DFT results

RhPtCuAl (F-43m) by SevenNet-0 (machine-learned potential) -> mean atomic volume 14.0 Å³/atom
YAl5N6 (P-3m1), at 8 gigapascals by rev-vdW-DF2 -> mean atomic volume 9.1 Å³/atom
GaAlNP (P3m1) by SevenNet-l3i5 (machine-learned potential) -> mean atomic volume 15.8 Å³/atom
AlGaPAs (Pmc2_1), at 1.5 gigapascals by PBE+D3 -> mean atomic volume 21.6 Å³/atom
S (Pm-3m) by GGA-PBEsol -> mean atomic volume 16.4 Å³/atom [lab value: S (Fddd): volume 25.76 Å³/atom (298 K, diffraction)]
germanium-IV, at 1 gigapascals by GFN1-xTB (tight binding) -> mean atomic volume 22.2 Å³/atom [lab value: Ge (Fd-3m) at ambient pressure: volume 22.64 Å³/atom (298 K, diffraction)]
ZrNiGe2Si2 (F222) by DFT-LDA -> mean atomic volume 15.1 Å³/atom
Ba2ZrTe4 (I4/mmm), -1.6% biaxial strain parallel to (001) by PET-OMat-S (machine-learned potential) -> mean atomic volume 38.7 Å³/atom